Computed values

SnSSe in P3m1, on the lattice of ZrSSe / GLLB-SC / calculated energy gap: 1.41 eV; vs experimental value: SnSSe (alloy, P-3m1): band gap = 1.59 eV (nanostructure, diffuse reflectance)
NbWS4 in P-6m2, ε_biax = +1% in the (0001) plane / PBE+D3(BJ) / calculated energy gap: 0.00 eV
Hg7ZnSe3Te5 in R3m / HSE06 / calculated energy gap: 0.00 eV
willemite-II Si3N4 in I-43d, ε_biax = +2.4% in the (111) plane / GFN1-xTB (tight binding) / calculated energy gap: 4.32 eV; vs experimental value: unstrained Si3N4 (amorphous): band gap = 5.0 eV (stoichiometric)
Rb4SeS4 in P-43m, [110]–[001] shear strain: +1.5% / HSE06@PBE / calculated energy gap: 1.87 eV
YTaO4 in P-4m2 / GW (G0W0@PBE) / calculated energy gap: 3.69 eV; vs experimental value: YTaO4 (phase not stated): optical gap = 5.0 eV (luminescence excitation spectrum)
HfGe2Si3N8 in C2 / r2SCAN / calculated energy gap: 2.53 eV
In2GaAlN4 in P3m1, at 9 GPa / GW (G0W0@PBE) / calculated energy gap: 1.39 eV